crystal; symmetry; measured; method; V/N [Å³/atom]
ordered Ge0.0625Si0.9375C; P3m1; -; r2SCAN+rVV10; 10.4
BSBr; Pca21; BSBr (P21/c): volume = 26.09 Å³/atom (diffraction); HSE06+D3; 18.9